First-principles data

Task: estimate the PET-MAD-S 1.6 (machine-learned potential) result for GaAl4P5 (Imm2).
Answer: lowest zone-center optical phonon frequency (negative if imaginary) 93.63 cm-1, isotropic average of the lattice thermal conductivity tensor at room temperature 43.54 W/(m K) and average κ_L at room temperature (isotopically pure) 44.31 W/(m K)

Task: estimate the r²SCAN result for B1 TiC (-1.5% uniaxial strain parallel to [001]).
Answer: atomic volume 10.0 Å³ per atom
Experiment gives unstrained TiC (Fm-3m) a volume of 10.13 Å³/atom (diffraction).

Q: What does HISS give for In4GaAs5 (No. 8)?
A: The calculated bandgap is 0.90 eV.
As measured, In0.8Ga0.2As (alloy, zinc blende, F-43m) has a band gap of 0.52 eV (film, 300 K, photoluminescence).

Q: What does GGA-PBEsol give for AuAg2MgBa (No. 44)?
A: The room-temperature resistivity is 18.5 micro-ohm cm.